Relaxed structures from a DFT study of interstitial Pt in MgF2 (P42/mnm)

They can include metastable forms and reference structures, such as a clean host or a free molecule. Learned potentials proposed many of the starting structures, and made any amorphous part.

A periodic cell (F128Mg64Pt, charge +1, atomic moments summing to 1 μB), relaxed in r2SCAN with forces of up to 0.10 eV/Å left:
193
Lattice="-9.2388 -9.2388 0 9.2388 -9.2388 0 0 -9.2388 12.1788" pbc="T T T"
F 1.172 -16.861 0.003
F -1.393 -15.251 0.001
Mg -0.008 -13.848 0
Mg 4.619 -13.847 0.002
F -3.236 -12.373 0.001
F 1.374 -12.437 0.002
F -5.963 -10.824 0.005
F 3.208 -10.632 0.001
F -1.601 -10.503 0.001
Mg -3.328 -9.54 0.001
Mg 0.048 -9.195 0.001
Mg 4.622 -9.234 0.003
Mg 9.202 -9.218 0.002
Pt -5.665 -8.65 0.002
F 1.4 -7.811 0.002
F 6.008 -7.813 0.003
F -3.004 -7.712 0
F -6.032 -6.065 0.002
F -1.341 -5.951 0.001
F 3.23 -6.013 0.001
Mg 0.034 -4.582 0.002
Mg 4.606 -4.609 0.002
F -3.218 -3.225 0.002
F 1.393 -3.199 0.002
F -1.375 -1.418 0.001
F -0.948 -17.587 1.535
Mg -2.313 -16.156 1.526
F -3.681 -14.722 1.518
F 0.892 -14.659 1.545
F -5.527 -12.971 1.549
F -0.903 -12.954 1.518
F 3.684 -12.965 1.511
Mg 2.305 -11.543 1.523
Mg 6.933 -11.549 1.517
F 0.867 -10.163 1.503
F -8.265 -10.08 1.51
F 5.541 -10.144 1.51
F -0.937 -8.342 1.519
F 3.702 -8.327 1.511
Mg 2.318 -6.918 1.525
F -3.718 -5.529 1.523
F 0.926 -5.512 1.529
F -0.904 -3.709 1.531
Mg 2.17 -16.057 1.611
Mg -2.298 -11.691 1.649
Mg -6.933 -11.575 1.556
Mg -2.229 -6.812 1.567
F -3.601 -10.217 1.732
F -5.733 -8.317 1.986
F -3.231 -17.056 3.036
F -1.393 -15.244 3.046
F 6.015 -12.463 3.025
F 1.383 -12.432 3.05
F 7.862 -10.652 3.027
F 3.218 -10.634 3.028
Mg 4.623 -9.234 3.019
F -3.203 -7.834 3.023
F 1.381 -7.841 3.024
F 3.222 -6.035 3.045
Mg -0.013 -18.471 3.055
F 1.276 -16.98 3.099
F 3.174 -15.206 3.077
Mg -4.634 -13.887 3.075
Mg -0.002 -13.838 3.095
Mg 4.608 -13.846 3.05
F -3.216 -12.511 3.136
F -7.846 -12.441 3.061
F -5.969 -10.692 3.075
F -1.368 -10.695 3.082
Mg -0.002 -9.252 3.061
F -1.371 -6.001 3.094
Mg 0.019 -4.602 3.053
Mg -4.576 -9.282 3.19
Mg 6.934 -11.553 4.539
F 5.542 -10.148 4.526
F 3.698 -8.336 4.532
F 0.936 -19.364 4.557
F -0.936 -17.584 4.576
F 3.71 -17.573 4.644
Mg -2.306 -16.166 4.565
Mg 2.305 -16.164 4.604
F -3.712 -14.782 4.586
F 5.518 -14.782 4.552
F 0.919 -14.745 4.596
F -5.539 -12.965 4.587
F -0.912 -12.953 4.599
F 3.709 -12.94 4.566
F 8.333 -12.946 4.56
Mg -6.924 -11.551 4.591
Mg -2.295 -11.565 4.638
Mg 2.315 -11.541 4.564
F 0.917 -10.142 4.574
F -0.93 -8.35 4.566
Mg -2.316 -6.936 4.589
Mg 2.302 -6.939 4.556
F 0.925 -5.524 4.558
F -3.673 -10.16 4.661
F 6.023 -12.473 6.049
Mg 4.624 -9.237 6.022
F 1.392 -21.686 6.096
F -1.377 -19.892 6.054
F 3.229 -19.88 6.107
Mg 0 -18.477 6.085
F -3.223 -17.076 6.08
F 1.383 -17.07 6.11
F 6.013 -17.08 6.103
F -6.021 -15.264 6.074
F -1.392 -15.26 6.09
F 3.22 -15.264 6.109
Mg -4.624 -13.867 6.103
Mg 0.009 -13.857 6.114
Mg 4.618 -13.867 6.08
F -3.218 -12.475 6.131
F 1.396 -12.444 6.087
F -1.38 -10.652 6.129
F 3.233 -10.639 6.075
Mg 0 -9.241 6.098
F 1.383 -7.835 6.072
F -1.395 -6.026 6.091
Mg 0.005 -4.623 6.068
Mg 4.619 -18.478 6.159
Mg -2.292 -20.803 7.543
F -3.669 -19.398 7.52
F -5.525 -17.572 7.537
F -0.913 -22.194 7.582
Mg 2.309 -20.781 7.617
F 0.916 -19.378 7.609
F -0.928 -17.584 7.616
Mg -6.935 -16.167 7.577
Mg -2.313 -16.17 7.593
Mg 2.303 -16.176 7.627
Mg 6.931 -16.17 7.617
F -8.325 -14.752 7.586
F -3.721 -14.781 7.631
F 0.929 -14.759 7.625
F 5.528 -14.783 7.597
F 3.703 -12.962 7.597
F -5.533 -12.939 7.615
F -0.904 -12.943 7.622
Mg -2.307 -11.555 7.642
Mg 2.32 -11.547 7.592
F 0.936 -10.127 7.625
F -0.936 -8.347 7.608
F 3.696 -17.575 7.651
F -3.701 -10.151 7.655
F -3.215 -21.75 9.046
Mg -4.57 -18.518 8.99
Mg -0.004 -23.08 9.086
F 1.38 -21.674 9.131
F -1.367 -19.933 9.1
Mg -0.003 -18.488 9.122
F 6.005 -17.06 9.145
F -7.957 -16.987 9.085
F 3.224 -15.274 9.139
F -6.07 -15.202 9.102
F -1.37 -15.235 9.088
F 7.843 -15.247 9.137
Mg 4.608 -13.887 9.108
Mg -4.634 -13.844 9.131
Mg 0.022 -13.837 9.13
F 1.397 -12.437 9.123
F 3.272 -10.687 9.11
Mg -0.013 -9.236 9.129
F 3.213 -19.875 9.154
Mg 4.62 -18.476 9.162
F -3.197 -17.072 9.156
F 1.381 -17.078 9.158
F -3.224 -12.464 9.157
F -1.38 -10.654 9.154
F -5.716 -17.541 10.194
F -3.6 -19.455 10.449
Mg -2.298 -20.929 10.533
F 0.888 -23.904 10.635
F 8.293 -17.587 10.648
Mg -7.068 -16.057 10.57
Mg -2.229 -16.049 10.612
F 3.714 -12.968 10.634
Mg 2.309 -11.573 10.629
F -0.904 -22.193 10.662
F 3.683 -22.204 10.672
Mg 2.301 -20.784 10.659
F 0.867 -19.402 10.678
F 5.537 -19.385 10.672
F -0.936 -17.579 10.663
F 3.702 -17.568 10.672
Mg 2.319 -16.157 10.657
Mg 6.924 -16.162 10.657
F -3.72 -14.767 10.658
F 0.928 -14.749 10.652
F 5.559 -14.724 10.664
F -0.903 -12.946 10.652
Mg -2.307 -11.55 10.665
F 0.975 -10.08 10.674

A periodic cell (F52Mg26Pt, charge +1, atomic moments summing to 1 μB), relaxed in r2SCAN with forces of up to 0.14 eV/Å left:
79
Lattice="9.2388 0 -3.0447 0 4.6194 -9.1341 4.6194 9.2388 0" pbc="T T T"
F 10.271 12.879 -10.868
Mg 11.592 11.408 -10.777
Mg 7.004 7.046 -10.689
F 10.151 8.519 -10.663
F 8.284 10.16 -10.682
F 8.267 5.499 -10.65
F 7.662 3.355 -9.149
Mg 5.912 4.32 -9.14
Mg 9.274 4.676 -9.147
Pt 3.567 5.216 -9.139
F 1.146 6.249 -9.125
F 6.217 6.155 -9.137
F 10.5 6.171 -9.107
F 3.201 7.808 -9.144
F 7.906 7.917 -9.141
Mg 4.63 9.223 -9.148
Mg 9.227 9.349 -9.131
F 5.969 10.646 -9.135
F 10.623 10.773 -9.138
F 7.853 12.278 -9.136
F 0.919 3.759 -7.618
F 8.27 5.513 -7.635
Mg 7.01 7.042 -7.583
Mg 11.553 6.961 -7.611
Mg 2.16 7.083 -7.554
F 5.54 8.333 -7.627
F 10.19 8.42 -7.636
F 3.722 10.096 -7.603
F 12.959 10.111 -7.643
F 8.303 10.153 -7.591
Mg 6.894 11.524 -7.595
Mg 11.598 11.418 -7.508
F 5.653 3.649 -7.41
F 3.488 5.566 -7.156
F 3.231 3.188 -6.088
F 7.889 3.172 -6.074
Mg 9.211 4.649 -6.125
F 6.013 6.04 -6.128
F 10.603 6.05 -6.136
F 3.184 7.899 -6.082
F 7.866 7.854 -6.062
Mg 4.653 9.196 -6.084
Mg 9.243 9.246 -6.109
F 5.976 10.65 -6.096
Mg 4.652 4.581 -5.978
F 10.646 10.612 -6.034
Mg 2.298 2.31 -4.586
F 0.878 3.726 -4.621
F 10.116 3.834 -4.593
F 8.273 5.534 -4.615
Mg 6.906 6.925 -4.575
Mg 11.561 6.92 -4.625
F 5.551 8.338 -4.558
F 10.192 8.325 -4.633
F 8.322 10.147 -4.619
F 12.906 10.109 -4.581
Mg 6.935 2.301 -4.541
F 5.548 3.7 -4.496
F 3.698 5.537 -4.527
Mg 9.274 9.193 -3.166
Mg 9.199 0.016 -3.058
F 1.258 1.506 -3.096
F 7.878 3.239 -3.074
F 3.153 3.278 -3.075
Mg 9.184 4.698 -3.082
F 5.974 6.031 -3.053
F 10.631 6.015 -3.129
F 3.258 7.832 -3.055
F 7.871 7.782 -3.068
F 12.521 7.771 -3.075
F 6.033 1.407 -3.006
Mg 4.589 4.625 -3.024
Mg 4.629 9.235 -3.047
F 3.487 0.928 -1.986
Mg 2.149 2.431 -1.604
Mg 6.887 6.909 -1.552
F 5.531 3.715 -1.527
F 3.68 5.498 -1.507
F 5.59 8.405 -1.509

A periodic cell (F52Mg26Pt, charge +4), relaxed in HSE06 with forces of up to 0.11 eV/Å left:
79
Lattice="9.2388 0 -3.0447 0 4.6194 -9.1341 4.6194 9.2388 0" pbc="T T T"
F 10.483 13.101 -10.797
F 10.233 8.501 -10.699
Mg 11.541 11.276 -10.7
Mg 6.96 7.21 -10.616
F 8.267 9.985 -10.617
F 8.017 5.384 -10.517
Mg 9.417 4.664 -9.196
F 10.613 6.167 -9.23
F 3.293 7.789 -9.162
F 12.489 12.41 -9.198
Pt 2.322 4.622 -9.136
Mg 6.527 4.59 -9.084
F 1.303 6.245 -9.126
F 5.933 6.345 -9.14
F 8 7.795 -9.096
Mg 4.631 9.243 -9.136
Mg 9.326 9.206 -9.093
F 5.969 10.698 -9.11
F 10.581 10.711 -9.122
F 7.96 12.24 -9.145
F 1.215 3.823 -7.762
F 3.421 5.439 -7.771
F 8.082 5.387 -7.827
F 5.675 3.745 -7.625
Mg 6.975 7.112 -7.563
F 10.325 8.408 -7.576
F 5.677 8.524 -7.584
F 3.643 9.946 -7.567
F 8.369 9.985 -7.558
F 12.921 10.065 -7.583
Mg 11.546 11.386 -7.551
Mg 2.378 7.242 -7.531
Mg 6.977 11.233 -7.52
F 3.267 3.133 -6.176
F 7.9 3.179 -6.174
Mg 9.154 4.676 -6.162
F 5.926 6.119 -6.19
F 10.51 6.115 -6.158
Mg 4.646 4.58 -6.138
F 3.39 7.766 -6.024
F 7.991 7.753 -6.023
Mg 4.681 9.221 -6.017
Mg 9.347 9.192 -6.02
F 5.913 10.737 -6.029
F 10.6 10.689 -6.008
F 3.623 5.438 -4.655
Mg 2.321 2.314 -4.568
Mg 6.955 2.482 -4.632
F 0.971 3.818 -4.605
F 5.579 3.803 -4.6
F 10.132 3.882 -4.624
F 8.176 5.459 -4.606
Mg 11.525 6.756 -4.618
Mg 6.882 6.928 -4.594
F 12.825 10.123 -4.557
Mg 2.38 6.939 -4.543
F 5.638 8.429 -4.481
F 8.291 10.049 -4.532
F 10.419 8.48 -4.356
F 3.349 3.131 -3.108
F 7.919 3.156 -3.059
Mg 4.581 4.646 -3.121
Mg 9.174 4.661 -3.089
F 5.872 6.102 -3.113
F 10.501 6.072 -3.086
Mg 11.972 9.278 -3.097
F 1.375 1.495 -2.961
F 6.011 1.458 -2.984
F 12.567 7.523 -3.041
F 7.888 7.7 -2.951
Mg 9.085 9.203 -2.985
Mg 4.614 9.289 -3
F 3.335 7.748 -2.946
Mg 2.285 2.634 -1.617
F 5.619 3.921 -1.57
F 3.585 5.343 -1.553
Mg 6.884 6.626 -1.606
F 3.428 0.806 -1.374
F 5.839 8.427 -1.366

A periodic cell (F52Mg26Pt, charge +3, net moment 1 μB), relaxed in HSE06 with forces of up to 0.19 eV/Å left:
79
Lattice="9.2388 0 -3.0447 0 4.6194 -9.1341 4.6194 9.2388 0" pbc="T T T"
F 10.502 13.095 -10.808
F 10.231 8.498 -10.67
Mg 11.548 11.281 -10.699
Mg 6.953 7.205 -10.617
F 8.27 9.987 -10.645
F 7.998 5.392 -10.508
Mg 9.421 4.627 -9.207
F 10.583 6.17 -9.198
F 12.455 12.399 -9.17
Pt 2.316 4.624 -9.137
Mg 6.505 4.584 -9.086
F 1.304 6.276 -9.129
F 5.942 6.344 -9.128
F 3.28 7.831 -9.14
F 7.982 7.813 -9.096
Mg 4.631 9.243 -9.135
Mg 9.295 9.236 -9.091
F 5.981 10.657 -9.131
F 10.581 10.708 -9.122
F 7.953 12.215 -9.142
F 8.085 5.383 -7.819
F 3.439 5.45 -7.707
F 1.066 3.654 -7.573
F 5.679 3.741 -7.613
Mg 6.98 7.102 -7.559
F 10.291 8.424 -7.57
F 5.652 8.485 -7.582
F 3.678 9.986 -7.554
F 8.328 10.013 -7.556
F 12.929 10.052 -7.57
Mg 11.557 11.383 -7.55
Mg 2.351 7.186 -7.55
Mg 6.924 11.304 -7.523
F 7.902 3.174 -6.165
Mg 4.616 4.601 -6.158
Mg 9.183 4.647 -6.159
F 5.947 6.11 -6.178
F 10.51 6.112 -6.16
F 3.28 3.133 -6.145
F 3.345 7.788 -6.04
F 7.991 7.755 -6.022
Mg 4.681 9.201 -6.012
Mg 9.318 9.22 -6.023
F 5.962 10.657 -5.998
F 10.598 10.693 -6.016
F 3.639 5.486 -4.656
Mg 2.321 2.314 -4.569
Mg 6.944 2.483 -4.631
F 0.957 3.797 -4.596
F 5.573 3.815 -4.61
F 10.172 3.854 -4.626
F 8.21 5.444 -4.611
Mg 11.521 6.765 -4.623
Mg 6.907 6.91 -4.584
Mg 2.356 6.957 -4.552
F 12.821 10.126 -4.569
F 5.624 8.381 -4.48
F 8.305 10.07 -4.542
F 10.415 8.484 -4.363
F 3.299 3.211 -3.139
F 7.919 3.16 -3.06
Mg 9.206 4.631 -3.091
Mg 4.581 4.666 -3.124
F 5.918 6.078 -3.097
F 10.518 6.054 -3.085
F 12.558 7.522 -3.054
Mg 11.997 9.283 -3.096
F 1.363 1.497 -2.994
F 6.045 1.468 -3.011
F 7.919 7.697 -2.983
F 3.316 7.758 -2.959
Mg 9.079 9.241 -2.975
Mg 4.648 9.267 -2.977
F 3.576 0.975 -1.565
Mg 2.338 2.563 -1.614
F 5.583 3.88 -1.582
F 3.609 5.381 -1.555
Mg 6.912 6.679 -1.587
F 5.826 8.415 -1.431

A periodic cell (F52Mg26Pt, charge +2), relaxed in HSE06 with forces of up to 0.28 eV/Å left:
79
Lattice="9.2388 0 -3.0447 0 4.6194 -9.1341 4.6194 9.2388 0" pbc="T T T"
Mg 6.968 7.107 -10.679
F 10.18 8.552 -10.682
Mg 11.54 11.383 -10.736
F 10.339 12.993 -10.683
F 8.261 10.183 -10.623
F 8.093 5.374 -10.488
Mg 6.493 4.545 -9.124
Mg 9.386 4.583 -9.121
Pt 3.525 5.265 -9.119
F 10.451 6.171 -9.061
F 1.054 6.268 -9.065
F 6.026 6.333 -9.124
F 3.383 7.327 -9.13
F 7.944 7.879 -9.134
Mg 4.729 9.319 -9.134
Mg 9.243 9.335 -9.111
F 10.622 10.726 -9.119
F 6.025 10.769 -9.121
F 12.477 12.399 -9.14
F 7.928 12.528 -9.122
F 8.082 5.373 -7.764
F 3.642 10.004 -7.657
F 0.98 3.818 -7.642
F 5.717 3.761 -7.56
Mg 11.556 6.961 -7.583
Mg 6.987 7.101 -7.572
F 5.594 8.448 -7.607
F 10.209 8.438 -7.607
F 12.893 10.048 -7.612
F 8.297 10.16 -7.596
Mg 6.94 11.562 -7.564
Mg 2.084 7.055 -7.495
Mg 11.558 11.399 -7.512
F 3.422 5.45 -7.198
F 7.881 3.148 -6.073
F 3.287 3.156 -6.06
Mg 9.17 4.642 -6.108
F 5.978 6.095 -6.144
F 10.537 6.073 -6.133
F 3.202 7.837 -6.097
F 7.909 7.816 -6.061
Mg 4.62 9.224 -6.073
Mg 9.245 9.254 -6.08
F 5.932 10.723 -6.092
Mg 4.703 4.572 -6.005
F 10.578 10.684 -6.023
Mg 2.324 2.285 -4.56
F 10.131 3.868 -4.553
F 8.206 5.5 -4.618
Mg 6.89 6.941 -4.566
Mg 11.53 6.896 -4.596
F 5.562 8.371 -4.564
F 10.237 8.367 -4.606
F 8.307 10.101 -4.565
F 12.859 10.081 -4.56
Mg 6.921 2.307 -4.528
F 5.571 3.741 -4.486
F 0.937 3.762 -4.545
F 3.668 5.502 -4.549
F 1.222 1.486 -3.105
F 7.895 3.22 -3.051
Mg 9.137 4.731 -3.062
F 10.531 6.094 -3.098
F 7.922 7.752 -3.063
Mg 9.329 9.17 -3.107
F 6.01 1.448 -2.967
F 3.171 3.213 -3.011
Mg 4.557 4.642 -3.024
F 5.931 6.091 -3.029
F 12.515 7.729 -3.037
F 3.283 7.753 -3.017
Mg 4.597 9.206 -3.034
Mg 13.757 9.24 -3.037
F 3.446 0.825 -1.916
Mg 2.044 2.385 -1.622
Mg 6.904 6.97 -1.562
F 5.565 3.824 -1.521
F 5.6 8.449 -1.481
F 3.609 5.419 -1.444

A periodic cell (F52Mg26Pt), relaxed in HSE06:
79
Lattice="9.2388 0 -3.0447 0 4.6194 -9.1341 4.6194 9.2388 0" pbc="T T T"
F 8.37 5.528 -10.674
Mg 6.987 6.971 -10.687
F 8.311 10.115 -10.688
F 10.164 8.35 -10.618
Mg 11.497 11.515 -10.614
F 10.119 12.962 -10.628
Pt 2.336 4.589 -9.129
Mg 9.206 4.605 -9.117
Mg 4.85 4.798 -9.113
F 6.22 6.064 -9.127
F 1.259 6.265 -9.133
F 3.206 7.888 -9.13
F 7.846 7.89 -9.139
Mg 4.62 9.24 -9.127
Mg 9.217 9.265 -9.121
F 6.03 10.592 -9.124
F 10.621 10.627 -9.092
F 8.023 12.158 -9.125
F 12.315 12.53 -9.087
F 5.505 3.732 -7.588
F 8.389 5.581 -7.601
Mg 11.509 6.917 -7.613
Mg 2.388 7.011 -7.55
Mg 6.985 6.984 -7.571
F 5.529 8.336 -7.595
F 10.088 8.297 -7.614
F 3.704 10.148 -7.588
F 8.307 10.133 -7.563
F 12.976 10.198 -7.602
Mg 11.528 11.556 -7.588
F 4.048 5.872 -7.467
Mg 6.846 11.478 -7.544
F 5.179 12.618 -7.47
F 7.819 3.24 -6.08
F 3.164 3.269 -6.108
Mg 9.228 4.614 -6.088
Mg 4.648 4.653 -6.06
F 1.45 5.969 -6.125
F 10.646 5.971 -6.109
F 7.835 7.888 -6.052
F 12.319 7.889 -6.118
Mg 4.615 9.235 -6.064
Mg 9.253 9.244 -6.076
F 10.662 10.62 -6.086
F 6.159 5.974 -6.048
F 3.162 7.928 -6.016
F 6.062 10.552 -6.015
Mg 2.31 2.31 -4.56
Mg 6.951 2.304 -4.578
F 0.858 3.661 -4.563
F 5.503 3.664 -4.564
F 10.17 3.717 -4.595
F 3.742 5.578 -4.56
F 8.393 5.562 -4.552
Mg 6.97 6.943 -4.552
Mg 11.498 6.882 -4.592
F 5.499 8.285 -4.56
F 10.093 8.283 -4.56
F 12.98 10.133 -4.573
F 8.381 10.198 -4.556
F 6.163 1.336 -3.077
F 7.861 3.233 -3.077
F 3.175 3.313 -3.107
Mg 4.624 4.626 -3.056
F 6.075 5.935 -3.105
Mg 4.59 9.209 -3.061
F 1.458 1.351 -3.009
Mg 9.263 4.596 -3.045
F 10.635 5.973 -3.024
F 12.267 7.803 -3.039
F 7.796 7.887 -2.998
Mg 13.647 9.066 -3.05
Mg 9.271 9.26 -3.045
F 4.055 1.252 -1.651
F 5.191 7.997 -1.653
Mg 2.396 2.383 -1.578
Mg 6.854 6.847 -1.57
F 5.537 3.715 -1.533
F 3.711 5.525 -1.525

A periodic cell (F52Mg26Pt, charge -1, net moment 1 μB), relaxed in HSE06 with forces of up to 0.10 eV/Å left:
79
Lattice="9.2388 0 -3.0447 0 4.6194 -9.1341 4.6194 9.2388 0" pbc="T T T"
Mg 6.963 6.957 -10.677
F 8.284 10.059 -10.749
F 10.17 12.976 -10.656
F 8.316 5.507 -10.645
F 10.193 8.415 -10.555
Mg 11.524 11.526 -10.624
Pt 2.317 4.603 -9.121
Mg 9.203 4.597 -9.123
Mg 4.81 4.723 -9.108
F 6.177 6.043 -9.117
F 10.657 5.976 -9.148
F 1.025 6.502 -9.134
F 3.206 7.894 -9.13
F 7.837 7.877 -9.133
Mg 4.621 9.239 -9.128
Mg 9.174 9.323 -9.12
F 6.035 10.583 -9.124
F 10.642 10.632 -9.091
F 8.228 11.955 -9.124
F 12.316 12.523 -9.069
F 8.371 5.57 -7.605
Mg 11.505 6.94 -7.639
Mg 2.334 6.954 -7.602
Mg 6.963 6.965 -7.57
F 5.537 8.335 -7.595
F 10.088 8.321 -7.623
F 3.709 10.15 -7.596
F 12.974 10.186 -7.611
Mg 6.891 11.543 -7.589
Mg 11.529 11.549 -7.584
F 5.543 3.743 -7.548
F 8.265 10.076 -7.509
F 4.065 5.884 -7.429
F 5.161 12.601 -7.443
F 7.835 3.233 -6.079
F 3.19 3.266 -6.077
Mg 9.234 4.634 -6.095
Mg 4.642 4.662 -6.051
F 10.633 6.015 -6.122
F 12.316 7.896 -6.144
Mg 4.62 9.237 -6.08
Mg 9.248 9.225 -6.069
F 10.646 10.627 -6.087
F 6.166 5.964 -6.022
F 7.849 7.845 -6.04
F 3.167 7.915 -6.048
F 6.065 10.571 -6.033
F 10.214 3.779 -4.652
Mg 2.311 2.31 -4.559
Mg 6.951 2.311 -4.581
F 0.866 3.677 -4.563
F 5.508 3.675 -4.554
Mg 11.521 6.898 -4.594
F 5.508 8.282 -4.578
F 10.112 8.292 -4.559
F 12.939 10.119 -4.616
F 8.375 10.183 -4.557
F 8.393 5.54 -4.543
F 3.733 5.579 -4.542
Mg 6.974 6.92 -4.525
F 6.163 1.34 -3.095
F 7.844 3.226 -3.077
F 3.174 3.29 -3.086
F 6.072 5.948 -3.072
F 12.309 7.823 -3.05
Mg 13.685 9.14 -3.058
Mg 4.598 9.199 -3.07
F 1.434 1.353 -3.039
Mg 9.307 4.541 -3.046
Mg 4.621 4.623 -3.041
F 10.646 5.985 -3.031
F 7.825 7.882 -3.018
Mg 9.277 9.264 -3.041
F 4.076 1.26 -1.679
F 5.179 7.984 -1.69
Mg 2.351 2.313 -1.529
F 5.534 3.71 -1.526
F 3.705 5.525 -1.525
Mg 6.908 6.905 -1.518

A periodic cell (F52Mg26Pt, charge -2), relaxed in HSE06:
79
Lattice="9.2388 0 -3.0447 0 4.6194 -9.1341 4.6194 9.2388 0" pbc="T T T"
F 8.815 10.629 -10.861
F 8.201 5.599 -10.688
Mg 11.421 11.566 -10.673
F 10.166 13.077 -10.673
Mg 6.958 7.181 -10.588
F 10.117 8.468 -10.631
F 7.292 9.136 -10.042
Mg 4.601 4.691 -9.158
Mg 4.501 9.259 -9.157
F 12.404 12.506 -9.171
Mg 9.098 4.779 -9.134
F 5.996 6.144 -9.114
F 10.579 6.124 -9.127
F 3.11 7.898 -9.14
Mg 9.111 9.273 -9.142
F 10.589 10.704 -9.074
F 1.161 6.325 -9.036
F 8.205 7.437 -8.88
F 5.789 10.718 -8.944
F 8.094 12.352 -8.902
F 12.863 10.198 -7.683
F 5.597 3.897 -7.593
F 3.644 5.609 -7.642
Mg 6.905 6.935 -7.552
Mg 2.232 7.026 -7.605
Mg 11.488 7.016 -7.636
F 5.488 8.362 -7.649
F 10.183 8.483 -7.592
F 3.577 10.143 -7.611
F 8.193 10.132 -7.586
Mg 11.512 11.64 -7.625
Mg 6.836 11.69 -7.617
F 0.853 3.865 -7.503
F 8.17 5.412 -7.504
F 7.85 3.221 -6.089
F 3.191 3.307 -6.106
Mg 9.247 4.64 -6.093
Mg 4.573 4.708 -6.121
F 10.598 6.123 -6.106
F 3.19 7.884 -6.114
F 7.834 7.877 -6.097
Mg 4.577 9.311 -6.143
Mg 9.194 9.321 -6.095
F 5.945 10.743 -6.106
F 10.54 10.79 -6.129
F 5.945 6.113 -6.038
F 5.485 8.404 -4.698
Mg 2.247 2.429 -4.622
Mg 6.884 2.395 -4.575
F 5.446 3.75 -4.619
F 10.17 3.797 -4.596
F 0.9 3.882 -4.645
F 8.306 5.547 -4.624
F 3.644 5.589 -4.595
Mg 11.607 7.074 -4.614
F 10.283 8.542 -4.638
F 12.78 10.187 -4.609
F 8.306 10.29 -4.588
Mg 6.906 7.027 -4.518
F 8.139 7.9 -3.393
F 1.158 1.724 -3.201
F 10.769 6.038 -3.2
F 3.104 3.294 -3.084
F 7.86 3.324 -3.113
Mg 4.526 4.629 -3.094
Mg 9.293 4.723 -3.1
F 6.087 5.844 -3.124
F 3.206 7.895 -3.137
Mg 4.55 9.346 -3.109
Mg 9.287 9.376 -3.075
Mg 9.169 0.08 -3.047
F 6.022 1.558 -3.033
F 12.408 7.897 -2.999
F 5.225 3.623 -1.572
F 3.726 5.631 -1.591
Pt 6.326 8.667 -1.597
F 3.859 1.146 -1.536
Mg 2.198 2.266 -1.545
Mg 6.943 6.341 -1.416

A periodic cell (F52Mg26Pt, charge +4), relaxed in DD-RSH-CAM with forces of up to 0.49 eV/Å left:
79
Lattice="9.2388 0 -3.0447 0 4.6194 -9.1341 4.6194 9.2388 0" pbc="T T T"
F 10.495 13.115 -10.805
F 10.193 8.47 -10.691
Mg 11.548 11.264 -10.7
Mg 6.953 7.223 -10.616
F 8.308 10.018 -10.625
F 8.006 5.372 -10.511
Mg 9.421 4.689 -9.191
F 10.635 6.158 -9.23
F 3.246 7.833 -9.166
F 12.454 12.42 -9.197
Pt 2.319 4.621 -9.142
Mg 6.543 4.587 -9.089
F 1.36 6.236 -9.141
F 5.997 6.333 -9.138
F 7.958 7.844 -9.098
Mg 4.631 9.243 -9.136
Mg 9.327 9.207 -9.09
F 6.016 10.653 -9.104
F 10.625 10.675 -9.119
F 7.903 12.252 -9.127
F 1.251 3.847 -7.766
F 3.388 5.447 -7.792
F 8.104 5.395 -7.843
F 5.702 3.758 -7.626
Mg 6.97 7.117 -7.562
F 10.276 8.372 -7.565
F 5.621 8.473 -7.584
F 3.69 9.99 -7.572
F 8.402 10.011 -7.561
F 12.952 10.096 -7.589
Mg 11.56 11.394 -7.55
Mg 2.361 7.253 -7.534
Mg 6.998 11.229 -7.515
F 3.263 3.14 -6.17
F 7.876 3.191 -6.156
Mg 9.162 4.662 -6.159
F 5.965 6.098 -6.183
F 10.554 6.074 -6.157
Mg 4.669 4.572 -6.123
F 3.331 7.816 -6.029
F 7.947 7.793 -6.025
Mg 4.68 9.217 -6.02
Mg 9.339 9.205 -6.023
F 5.979 10.68 -6.028
F 10.625 10.676 -6.025
F 3.673 5.476 -4.66
Mg 2.321 2.314 -4.568
Mg 6.94 2.473 -4.631
F 0.936 3.799 -4.626
F 5.548 3.771 -4.592
F 10.099 3.856 -4.621
F 8.225 5.495 -4.616
Mg 11.531 6.751 -4.619
Mg 6.883 6.924 -4.593
F 12.798 10.109 -4.556
Mg 2.378 6.943 -4.542
F 5.588 8.392 -4.477
F 8.326 10.069 -4.511
F 10.396 8.472 -4.338
F 3.283 3.187 -3.108
F 7.875 3.192 -3.063
Mg 4.582 4.65 -3.117
Mg 9.173 4.66 -3.092
F 10.543 6.024 -3.084
F 5.931 6.051 -3.108
Mg 11.959 9.28 -3.093
F 6.047 1.447 -2.985
F 1.38 1.489 -2.967
F 12.504 7.533 -3.043
F 7.866 7.709 -2.952
F 3.296 7.77 -2.954
Mg 9.079 9.178 -2.991
Mg 4.593 9.295 -3.014
Mg 2.263 2.637 -1.622
F 5.572 3.878 -1.565
F 3.64 5.394 -1.553
Mg 6.901 6.616 -1.603
F 3.395 0.783 -1.369
F 5.872 8.417 -1.345
